KBa3Hf2TaO10 (P4/mmm)
functional: r2SCAN
energy of formation: -3.36 eV/atom

KY3Hf4Sb2Te2O24 (P-3)
functional: r2SCAN
bulk modulus: 94 GPa

rock salt TaC (Fm-3m)
functional: LDA
density: 14.91 g/cm³
energy above competing phases: -24 meV/atom
states at Fermi level: 0.31 per eV per atom
measured: density = 14.4 g/cm³ (face-centred cubic, theoretical density)

Sc3Rh2Au2 (I4/mmm)
functional: r2SCAN
energy of formation: -0.92 eV/atom

Sc2Ru3Si (R-3m)
functional: r2SCAN
density: 7.39 g/cm³
cohesive energy: 5.88 eV/atom
states at Fermi level: 0.71 per eV per atom

(201)-oriented post-titanite CaGe2O5 surface, slab: large
functional: the study of adsorption in HSE06+D4 (starting from r²SCAN's structures)
adsorption energy of OH by HSE06+D4: 1.53 eV

Sc4AsSe3 (I4/mmm)
functional: r2SCAN
energy of formation: -1.79 eV/atom

beta-NaFeO2-type MgSiN2
functional: HSE06
calculated least direct gap: 5.98 eV
measured: MgSiN2 (Pna21): smallest direct gap = 6.35 eV (film, optical transmittance)

(001)-oriented ThIBr3 surface (C2/m)
functional: band alignment (HSE06, as a correction to r²SCAN+rVV10)
remark: the crystal distorts in a learned potential
limiting barrier from rutile TiO2 by HSE06: -1.04 eV
barrier for holes from rutile TiO2 by HSE06: -1.04 eV
barrier for electrons from rutile TiO2 by HSE06 at the most stable face: 1.26 eV

Zn9O8(OH)F (P1)
functional: HSE06+D3
calculated least direct gap: 2.53 eV
density: 5.51 g/cm³

(001)-oriented V2WSi surface (P4_2/mmc)
functional: r2SCAN
remark: on (001), next to W
barrier to splitting gaseous CH4 in r2SCAN: 0.04 eV
barrier to splitting adsorbed CH4 in r2SCAN: 0.29 eV
transition-state energy for splitting CH4 in r2SCAN: 0.04 eV

BSe (R3m)
functional: the study of doping limits (r²SCAN+rVV10, against HSE06's band edges)
n-type doping limit below the conduction-band bottom: 0.04 eV